Simulation summary

Calculations on C15 TaV2 (Fd-3m) with PET-OMAD-S (machine-learned potential) yield a cell volume per atom of 14.6 Å3/atom. As measured, it has a volume of 15.29 Å³/atom (diffraction). With PET-MAD-S 1.6+D3(BJ) (machine-learned potential), we obtain for ordered Zr0.5Ti0.5SnSSe3 (Cm, no. 8) a max. Γ phonon freq. (computed cell) of 314.7 1/cm. Calculations on ordered Hf0.75Ti0.25RhSb (P-43m, no. 215) with HSE yield a minimum optical phonon frequency ω_min at the Γ point (imaginary modes negative) of 105.6 1/cm. Calculations on Li2SrS2 (P-3m1, no. 164) with GGA-PBEsol yield a directional harmonic mean hole mass ⟨1/mh*⟩⁻¹ of 0.630 mₑ, a G_VRH of 32.69 GPa, an E_Hill of 79.57 GPa, an elastic stiffness constant C11 of 85.24 GPa and an elastic stiffness constant C12 of 22.41 GPa. Calculations on Ce2PdZnO6 (R-3, no. 148) with LDA (VWN) yield a largest atomic spin magnetic moment of 0.656 Bohr magnetons. With HSE06+BSE, we obtain for CsKGeCl6 (F-43m, no. 216) a binding energy of the first direct exciton of 1.490 eV and a lowest bright exciton energy of 2.673 eV. With LDA, we obtain for ordered ZnSe0.5Te0.5 (Pmn2_1, no. 31) (remark: doubtful: it includes the strain energy of another functional's geometry) a formation energy of -0.50 eV/atom. Calculations on Ti3VC2N2 (P4mm, no. 99) with MS1 (remark: doubtful: it includes the strain energy of another functional's geometry) yield a formation energy of -1.22 eV/atom. With GGA-PBEsol, we obtain for MgHg3S2Te2 (Pm) (+1.6% biaxial strain in the (001) plane) a cell volume per atom of 29.5 Å3/atom. Calculations on NbMo2Si6 (C222, no. 21) (ε_biax = -1% in the (001) plane) with r2SCAN+rVV10 yield a cell volume per atom of 13.4 Å3/atom. With RPA@PBEsol, we obtain for NbCr3C4 (Pm-3m, no. 221) (remark: doubtful: it includes the strain energy of another functional's geometry) a formation energy of 0.02 eV/atom. With GGA-PBEsol, we obtain for IrRh2Te3S6 (C2/m, no. 12) an avg. distance from Ir to its 6 NNs of 2.354 Å.